Computed values

With an optimally tuned hybrid (PBE-based), we obtain for chalcopyrite copper gallium ditelluride (space group I-42d, no. 122) a tuned short-range exact-exchange admixture of 28.1 % and a position variance ⟨r²⟩ − ⟨r⟩² of the tuning Wannier function of 7.13 Å².
Calculations on NaLa12Ag3Ge4S28 (space group P3) with r2SCANh yield a formation energy from the elements of -1.84 eV/atom.
With r2SCAN, we obtain for a neutral Sb vacancy in NdPdSb (space group P63/mmc) (remark: 4f moments left out) a ΔM_tot per vacancy of 0.00 μ_B.
Calculations on cubic ZrPdSn (space group F-43m, no. 216) with r2SCAN+rVV10 yield a theoretical density of 8.26 g cm⁻³, an energy above the convex hull of competing phases of -143 meV atom⁻¹ and an atomisation energy per atom of 5.50 eV/atom. When ZrPdSn (F-43m) is measured, the density is 8.32 g/cm³ (AgAsMg type, powder, X-ray density).
Calculations on monoclinic Mn2TaSe6 (space group C2/m, no. 12) with r2SCAN+rVV10 yield a bulk modulus B_0 of 37 GPa.
With HSEsol, we obtain for cubic LiGe26Te27 (space group Fm-3m, no. 225) a formation energy from the elements of -0.08 eV/atom.
Calculations on wurtzite-stannite copper cadmium germanium sulfide (space group Pmn21, no. 31) with r2SCAN yield a theoretical density of 4.62 g cm⁻³, an energy above the convex hull of competing phases of -4 meV atom⁻¹ and an atomisation energy per atom of 3.59 eV/atom. In experiments on it, the density is 4.6067 g/cm³ (orthorhombic, from X-ray cell).
With r2SCAN+rVV10, we obtain for chalcopyrite BeGeP2 a theoretical density of 3.44 g cm⁻³, an energy above the convex hull of competing phases of -41 meV atom⁻¹ and an atomisation energy per atom of 4.10 eV/atom.
Calculations on zinc-blende germanium carbide with r2SCAN yield a theoretical density of 5.90 g cm⁻³, an energy above the convex hull of competing phases of 368 meV atom⁻¹ and an atomisation energy per atom of 5.38 eV/atom.
With r2SCAN, we obtain for La2Sb3O9H3 (space group Pnma) a formation energy from the elements of -1.73 eV/atom.
Calculations on cubic Zr4Pd2N (space group Fd-3m, no. 227) with r2SCAN yield a cell volume per atom of 17.4 A^3/atom.
With r2SCAN+rVV10, we obtain for tetragonal Hg5In2Se8 (space group I-4m2, no. 119) a minimum site-exchange energy of two unlike atoms of 0.05 eV.
With PBEsol, we obtain for the (110) tetragonal Tc5Si3 surface (space group I4/mcm, no. 140) a WF of 4.85 eV.
Calculations on fluorite calcium difluoride with r2SCAN+rVV10 yield a calculated band gap of 7.97 eV. In experiments on it, the optical gap is 11.11 eV (single crystal, synchrotron normal-incidence reflectance).
With HSE06, we obtain for Sr3Ga4O9 (space group P-1) a total magnetic moment per atom of 0.00 Bohr magnetons per atom.
Calculations on a neutral Pd vacancy in Zr2Pd2Au (space group Cmcm) with r2SCAN yield a ΔM_tot per vacancy of 0.00 μ_B.
Calculations on rhombohedral La6WO12 (space group R-3, no. 148) with HSE06 yield a calculated E_g^dir of 4.63 eV.
Calculations on tetragonal Zr4TiSiSb2 (space group I4/mcm, no. 140) with PBEsol yield a shear modulus μ of 68 GPa and an elastic modulus (E) of 174 GPa.
Calculations on the (0001) rhombohedral PtSe surface (space group R-3m, no. 166) with the study of adsorption in BEEF-vdW (on RPBE's structures) yield a BEEF-vdW ensemble spread of the O* binding energy of 0.06 eV, a BEEF-vdW ensemble standard deviation of the OOH adsorption energy of 0.26 eV and a Bayesian error estimate (BEEF-vdW) for the difference in oxygen and OOH adsorption energies of 0.20 eV.
Calculations on orthorhombic CdInBr3 (space group Pnma, no. 62) with r2SCAN+rVV10 yield a shear modulus μ of 10 GPa and an elastic modulus (E) of 27 GPa.
With r2SCAN, we obtain for orthorhombic Ca2Pd2Ag (space group Immm, no. 71) a theoretical density of 6.11 g cm⁻³, an energy above the convex hull of competing phases of -36 meV atom⁻¹, an atomisation energy per atom of 3.66 eV/atom and a Fermi-level density of states of 0.30 per eV per atom.
Calculations on rhombohedral La2Th2C3 (space group R-3m, no. 166) (compare: elements) with RPBE yield a volume calculated with the RPBE functional of 23.87 A^3/atom and a RPBE formation energy of -0.230 eV/atom.
Calculations on Ho(TeO3)Cl (space group Pnma) with G0W0 from r2SCAN (remark: 4f levels left out) yield a calculated QP gap at the G0W0 level of 6.23 eV.
With r2SCAN, we obtain for tetragonal Pt4Zn3Ga (space group I4/mmm, no. 139) a total magnetic moment per atom of 0.00 Bohr magnetons per atom.